Calculated properties

- Ni1 Rh2 S4 (I4$_{1}$/amd), Bi$_\text{Ni}$, 1 of 4 replaced: DFT-PBEsol a-axis length 6.897 Å, c-axis lattice parameter 9.863 Å, average nearest-neighbor distance at the 4-coordinate dopant site 2.589 Å, relative variation of the volume per atom 6.786 %
- Ni1 Ta1 Te2 (Pmna): r2SCAN+rVV10 a-axis length 7.893 Å, lattice parameter b 7.369 Å, c-axis lattice parameter 6.236 Å
- rock-salt LiI, Se$_\text{I}$, 1 of 27 replaced: DFT-r2SCAN a-axis length 5.975 Å, average nearest-neighbor distance at the 6-coordinate dopant site 2.712 Å, relative variation of the volume per atom -1.071 %
- Sn1 Te4 Ti1 (I$\bar{4}$), Al$_\text{Sn}$, 1 of 5 replaced: DFT-r2SCAN a-axis length 6.242 Å, c-axis lattice parameter 11.41 Å, average nearest-neighbor distance at the 4-coordinate dopant site 2.639 Å, relative variation of the volume per atom -1.909 %
- ordered In$_{0.4}$Ga$_{0.6}$N (I$\bar{4}$m2): DFT-r2SCAN a-axis length 3.306 Å, c-axis lattice parameter 23.68 Å
- Ge8SiC (Imm2), Al substituting for Si, 1 in 5: DFT-r2SCAN a-axis length 3.841 Å, lattice parameter b 3.840 Å, c-axis lattice parameter 27.41 Å, average nearest-neighbor distance at the 4-coordinate dopant site 2.424 Å, relative variation of the volume per atom 0.412 %
- CrB-type HfAl: DFT-r2SCAN a-axis length 3.239 Å, lattice parameter b 10.80 Å, c-axis lattice parameter 4.275 Å, crystal density 9.122 g/cm³, avg. NN distance r$_{NN}$ 2.741 Å, minimum interatomic distance 2.621 Å; vs experiment: a = 3.253, b = 10.831, c = 4.282 Å (quoted from Edshammar, on the paper's own axes), density = 9.07 g/cm³ (Bf type, powder, X-ray density from cell)
- In4Al4P5Sb3 (Pm): DFT-r2SCAN a-axis length 8.407 Å, lattice parameter b 4.187 Å, c-axis lattice parameter 12.50 Å
- Sc4N2Se3 (C2/m), O substituting for N, 1 in 6: DFT-r2SCAN a-axis length 12.55 Å, lattice parameter b 3.666 Å, c-axis lattice parameter 9.540 Å, average nearest-neighbor distance at the 4-coordinate dopant site 2.166 Å, relative variation of the volume per atom -0.909 %
- ordered Mg$_{0.5}$Zn$_{0.5}$Se (P3m1), P$_\text{Se}$ (next to 1 Mg and 3 Zn), 1 of 18 replaced: DFT-r2SCAN a-axis length 4.087 Å, c-axis lattice parameter 6.727 Å, average nearest-neighbor distance at the 4-coordinate dopant site 2.386 Å, relative variation of the volume per atom -0.548 %
- Cu1 Pd7 (Fm$\bar{3}$m): DFT-PBEsol a-axis length 7.690 Å
- ordered Mg$_{0.25}$Cd$_{0.25}$Zn$_{0.5}$O (Cmmm), Cl$_\text{O}$ (next to 2 Cd, 2 Mg and 2 Zn), 1 of 16 replaced: DFT-r2SCAN a-axis length 6.516 Å, lattice parameter b 8.634 Å, c-axis lattice parameter 3.225 Å, average nearest-neighbor distance at the 6-coordinate dopant site 2.534 Å, relative variation of the volume per atom 8.461 %
- Fe2 Lu1 (P6$_{3}$/mmc): DFT-PBEsol a-axis length 4.952 Å, c-axis lattice parameter 8.085 Å
- Y6Co2Zn (Immm): DFT-r2SCAN a-axis length 9.277 Å, lattice parameter b 9.631 Å, c-axis lattice parameter 9.809 Å
- Mg1 Rh1 Ru1 Si1 (F$\bar{4}$3m): DFT-r2SCAN a-axis length 5.941 Å, crystal density 8.121 g/cm³, avg. NN distance r$_{NN}$ 2.572 Å, minimum interatomic distance 2.572 Å
- Ba2 La1 O6 Ta1 (R$\bar{3}$), Y$_\text{Ba}$, 12.5% Y substitution: DFT-r2SCAN a-axis length 6.136 Å, c-axis lattice parameter 14.69 Å, average nearest-neighbor distance at the 3-coordinate dopant site 2.365 Å, relative variation of the volume per atom -1.409 %